[GGA-PBE] rutile-type RhO2, aluminum at the rhodium position (AlRh), 1/8 substitution: density of states N(E) averaged over approximately EF ± 0.4 eV = 0.545 states/eV per atom
[HSE] wurtzite ZnSe(11-20) surface, 10.1 Å thick film: calculated smallest valence-to-conduction band gap at the same k-point = 2.973 eV; vs measured: bulk ZnSe (P63mc): band gap 2.79 eV (single crystal, 295 K, photoconductivity maximum)
[GGA-PBEsol] MgAl2H8, neutral missing aluminum atom (VAl) in a sheet, relative to the pure elements, supercell of 44 atoms: formation energy = 6.19 eV
[r²SCAN] GaAl2Sb3 in P3m1, neutral Ga vacancy (site 2 of 2), 36-atom cell, from the pure elements (remark: doubtful): formation energy = 2.62 eV
[RPBE] Mg3ZnS4(110) surface in P4/mmm, No. 123, 12.7 Å thick film: calculated smallest valence-to-conduction band gap at the same k-point = 1.932 eV
[GGA-PBEsol] Mg3ScAg4 in Im-3m (remark: doubtful: the average over energy may be far from the value at the Fermi level itself, and can even change the other way): density of states N(E) averaged over approximately EF ± 0.4 eV = 0.589 states/eV per atom
[LDA] TiCoSi4(010) surface in Amm2, No. 38, 6.9 Å thick film (remark: doubtful: it includes the strain energy of another functional's geometry): E_surf = 1.52 J/m²
[LDA] SrCaOsH6 in F-43m, No. 216, rhenium at the osmium position (ReOs), 1/4 substitution: total magnetic moment per cell = 1 μB, maximum site-projected spin moment = 0.289 μB
[LDA] Pb4S3O in Pm, No. 6: calculated bandgap energy = 0.23 eV
[GGA-PBE] CaSc2CO2(100) surface in I4/mmm, No. 139, 5.9 Å thick film: work function φ = 2.53 eV
[GGA-PBEsol] InGa2AlAs4 in P3m1, No. 156, neutral missing arsenic atom (VAs) (next to 3 Ga and 1 In), relative to the pure elements, supercell of 32 atoms: formation energy = 2.60 eV
[r²SCAN] Ta2VN3 in P-6, No. 174: length of lattice vector a = 5.114 Å, length of lattice vector c = 2.838 Å
[LDA] NiGaS2BrCl, sheet (remark: doubtful): work function φ = 5.84 eV
[PBE+D3(BJ)] SbGaSe2Te in R3m, No. 160, two-dimensional crystal, 2 layers thick: average nearest-neighbor distance = 2.763 Å, z_max − z_min of the atomic positions = 16.09 Å, mean interlayer spacing ⟨d⟩ = 9.467 Å
[GGA-PBE] corundum-type In2O3(0001) surface, 7.4 Å thick film: electron affinity χ = 5.08 eV; vs measured: In2O3 (Ia-3): electron affinity 4.45 eV
[GGA-PBEsol] wurtzite CdTe(10-10) surface in P6_3mc, No. 186, 11.9 Å thick film: ionization potential = 5.27 eV; vs measured: CdTe (F-43m): ionisation energy 5.7 eV
[GFN1-xTB (tight binding)] B2NP in Cm: calculated bandgap energy = 0.00 eV
[LDA] Ni2ZnCu(110) surface in Fm-3m, No. 225, 6.0 Å thick film (remark: doubtful): density of states N(E) averaged over approximately EF ± 0.2 eV = 0.584 states/eV per atom
[GGA-PBE] Sc5InN6 in P2/m, O substituting for N (site 1 of 4), 1 in 12: length of lattice vector a = 5.550 Å, unit-cell edge length b = 3.218 Å, length of lattice vector c = 7.871 Å, mean dopant-site bond length (CN = 6) = 2.324 Å, volumetric strain based on volume per atom = -0.241 %
[MS2] CdZn7S8 in P3m1, P substituting for S (site 3 of 8), 12.5% P (remark: doubtful): total magnetic moment per cell = 0.363 μB, maximum site-projected spin moment = 0.145 μB
[HSE06@PBE] 4H-SiC(10-10) surface in P6_3mc, No. 186, 8.0-Å-thick slab passivated with hydrogen: ionization potential = 5.62 eV
[r²SCAN] Ga2TeS, two-dimensional crystal (remark: doubtful): ionization potential = 5.73 eV
[r²SCAN+D3(BJ)] beta-GaS in P6_3/mmc, No. 194, two-dimensional crystal, 2 layers thick: electron affinity χ = 3.87 eV
[LDA] LuNi2B2C in I4/mmm, No. 139 (remark: doubtful: it includes the strain energy of another functional's geometry): ΔHf = -0.55 eV/atom
[GGA-PBEsol] HfTiV2O8 in C222, No. 21: ρ_calc = 5.453 g/cm3, average nearest-neighbor distance = 1.917 Å, length of lattice vector a = 5.349 Å, unit-cell edge length b = 9.699 Å, length of lattice vector c = 5.355 Å, average distance between Ti and its 6 nearest neighbours = 1.957 Å
[RPBE] Zn, (0001) surface slab, thickness of about 7 Å, with substitution of the outermost Zn by Hg (remark: doubtful): density of states N(E) averaged over approximately EF ± 0.2 eV = 0.275 states/eV per atom
[PBE+D3(BJ)] HfSeTe in P3m1, sheet, 1 layer: ΔHf = -0.95 eV/atom
[GGA-PBE] Ga4AlP5(100) surface in I-4, No. 82, 8.7 Å thick film: E_surf = 1.09 J/m²
[PET-OMat-S+D3(BJ) (machine-learned potential)] Zn2PBr in R3m, No. 160: lowest q = 0 optical phonon frequency ν_opt (minus sign if imaginary) = 46.07 1/cm
[GGA-PBE] K2Te in Fm-3m, No. 225, iodine at the tellurium position (ITe), 1/8 substitution (remark: doubtful): total magnetic moment per cell = 0.247 μB, maximum site-projected spin moment = 0.003 μB
[r²SCAN] corundum-type Ga2O3: volume = 9.6 Å3/atom; vs measured: Ga2O3 (C2/m): volume 10.44 Å³/atom (273 K, diffraction)
[LAK] rock-salt ZrC: density of states N(E) averaged over approximately EF ± 0.4 eV = 0.126 states/eV per atom